[GLLB-SC] Ba2CdAs2 (Ibam), on the lattice of Ba2MgAs2: calculated direct band gap = 1.880 eV
[HSE06 hybrid DFT] rhombohedral ZnGa2SnO6 (R3): calculated direct band gap = 3.803 eV, median photon energy hν for optical transitions = 11.50 eV
[r2SCAN meta-GGA] tetragonal Cd5SeTe4 (I-4m2): calculated direct band gap = 1.054 eV; vs experimental value: Cd5SeTe4 (alloy, F-43m): band gap = 1.43 eV (photoluminescence)
[evGW@r2SCAN] rhombohedral HgPbF6 (R-3), fixed HgRhF6 cell: calculated direct band gap = 4.736 eV
[HSE06 hybrid DFT] CuGaSi2O6 (R3), at 10 GPa: calculated direct band gap = 3.137 eV
[PBEsol0] chalcopyrite CdSiAs2, at 4 gigapascals: calculated direct band gap = 2.234 eV; vs experimental value: CdSiAs2 (chalcopyrite, I-42d): band gap = 1.52 eV (300 K, direct, undoped)
[mBEEF] SnGe4S2Te3 (Cm): calculated direct band gap = 0.456 eV
[LC-ωPBE] triclinic C9H5N (P-1), +1.5% biaxial strain parallel to (001), zero out-of-plane strain: calculated direct band gap = 9.200 eV